At the RPBE level, orthorhombic WCrO4 [Cmmm] (uniaxial [001] strain of +1%) shows a density of states within about 0.4 eV of the Fermi level of 0.192 states/eV per atom and a largest spin moment on one atom of 2.660 μB. At the optB88-vdW level, Ruddlesden–Popper Sr3Ti2O7 [I4/mmm] (uniaxial strain ∥ [110]: -2.4%, transverse dimensions constant) shows a mean electron mass of 0.61 electron masses. According to r2SCAN0, monoclinic Pb3Ti2SnO9 [Pm] has a calculated band gap of 4.5 eV. At the LAK level, rhombohedral LiSbTe2 [R-3m] shows a hole mass (harmonic mean over directions) of 0.606 m_e. At the HSE06@PBE level, a 2D form of ordered AlSe0.5S0.5 (in the Ga2SeS lattice) (remark: doubtful) shows an electron affinity of 3.7 eV. At the HSE06@PBE level, tetragonal K2TaNbO6 [P4mm] (ε_biax = -1% in the (001) plane) shows a calculated band gap of 3.5 eV. Experimentally, unstrained KTa0.5Nb0.5O3 (alloy) has a band gap of 3.6 eV. At the GW (G0W0@LDA) level, TiO2 [P42/nmc] (on the lattice of HfO2) shows a calculated smallest direct gap of 3.255 eV. In experiments on unstrained TiO2 (anatase, I41/amd), the smallest direct gap is 3.98 eV (experiment quoted from earlier work). According to PBEsol, rhombohedral ordered PbS0.5Se0.5 [R-3m] (ε_biax = +1% in the (0001) plane) has an energy relative to the unstrained cell of 1.228 meV/atom and a mean in-plane stress, positive in tension of 0.763 GPa. At the rSCAN level, Fe6PtNi [P4/mmm] shows a net moment of 2.3 μB per atom. According to PET-OMat-S (machine-learned potential), tetragonal TaCrN2 [P4/mmm] has an energy of formation of -0.7 eV per atom. According to PBEsol, hexagonal AlCu [P-6m2] has a volume of 13 Å³ per atom. When AlCu (C2/m) is measured, the volume is 14.03 Å³/atom (diffraction). At the PET-OMAD-S+D3(BJ) (machine-learned potential) level, monoclinic ordered CoGe0.5Si0.5 [P21] (ε_biax = +1% in the (001) plane) shows an energy relative to the unstrained cell of 2.550 meV/atom and a mean in-plane stress, positive in tension of 3.709 GPa. At the r²SCAN level, tetragonal K2SiBrI5 [I4mm] shows a mean electron mass of 0.29 electron masses. At the PBE+D3(BJ) level, HfSn3Se8 [P-3m1] shows a lattice constant a of 7.637 Å, a lattice constant c of 6.033 Å, a density of 6.356 g/cm³, a mean distance to the nearest neighbour of 2.700 Å, a shortest distance from Sn to its first shell of neighbours of 2.713 Å and a longest distance from Sn to its first shell of neighbours of 2.743 Å. According to LDA, cubic Mn2CoNi [Fm-3m] (P = 6 GPa) has a calculated band gap of 0.0 eV. At the LDA level, PtPdSi2 [Pmn21] (-0.8% biaxial strain in the (001) plane) shows a density of states within about 0.2 eV of the Fermi level of 0.231 states/eV per atom, an energy relative to the unstrained cell of 1.600 meV/atom and a mean in-plane stress, positive in tension of -2.232 GPa. At the r2SCAN+rVV10 level, S [P3221] shows an energy relative to the Pm-3m structure of -572.9 meV/atom. According to PBE, orthorhombic GeO2 [C2221] has a calculated smallest direct gap of 3.139 eV. Experiment gives GeO2 (rutile, P42/mnm) a band gap of 4.68 eV. According to LDA, orthorhombic WMoO5 [Amm2] has a density of states within about 0.2 eV of the Fermi level of 0.278 states/eV per atom. At the WC level, cubic Li2InSn [Fm-3m] (P = 2 GPa) (remark: doubtful) shows a density of states within about 0.2 eV of the Fermi level of 0.271 states/eV per atom and a mean Fermi velocity of 11.53 10⁵ m/s. According to GW (G0W0@PBE), orthorhombic Ca2BiTaO6 [Pmm2] has a calculated band gap of 2.5 eV. According to PET-OMat-S (machine-learned potential), PbSb2O6 [R-3m] (at 3 GPa) has a volume of 13 Å³ per atom. In the lab, PbSb2O6 (P-31m) at ambient pressure shows a volume of 14.54 Å³/atom (diffraction). At the GW (G0W0@PBEsol) level, trigonal ordered Sn0.25Si0.75C [P3m1] shows a calculated band gap of 1.7 eV. At the r²SCAN level, rhombohedral GaIn4P4As [R3m] shows a density of 4.800 g/cm³, a mean distance to the nearest neighbour of 2.507 Å, a lattice constant a of 4.141 Å, a lattice constant c of 50.87 Å and a mean distance from the In site to its 4 nearest neighbours of 2.560 Å. According to PBE, tetragonal ordered Mn3Sn0.5Ge0.5 [P4/mmm] (uniaxial [100] strain of +1%) (remark: not the ground state) has a density of states within about 0.2 eV of the Fermi level of 1.039 states/eV per atom, a spin polarisation near the Fermi level of -3.17 %, a largest spin moment on one atom of 2.206 μB, an energy relative to the unstrained cell of 0.464 meV/atom and a uniaxial stress, positive in tension of 1.489 GPa. At the PBEsol level, triclinic Hf2SnSiO8 [P-1] shows a longest distance from O to its first shell of neighbours of 2.121 Å. According to MACE-MPA-0 (machine-learned potential), trigonal CoCuIn3 [P3m1] ((11-20)-plane biaxial strain: +2%, cell clamped out of plane) has an energy relative to the unstrained cell of 8.769 meV/atom and a mean in-plane stress, positive in tension of 3.533 GPa. At the PBE level, trigonal PdPtSbCd [P3m1] shows a density of 10.70 g/cm³, a mean distance to the nearest neighbour of 2.745 Å, a lattice constant a of 4.146 Å, a lattice constant c of 5.583 Å and a mean distance from the Cd site to its 6 nearest neighbours of 2.783 Å. At the r²SCAN level, orthorhombic TaTiSi2 [Cmmm] (remark: doubtful: it includes the strain energy of another functional's geometry) shows an energy of formation of -0.4 eV per atom. At the PBEsol level, cubic CaTiO3 [Pm-3m] (P = 1.5 GPa) shows a mean electron mass of 0.53 electron masses. At the HSE06@PBE level, CuAu-ordered GaAlAs2 [P-4m2] (+1.5% uniaxial strain along [100]) shows a calculated smallest direct gap of 1.856 eV. At the PBE level, rhombohedral InGaO3 [R-3] (ε_biax = +2% in the (0001) plane) shows a strain normal to the (0001) plane of -1.582 %.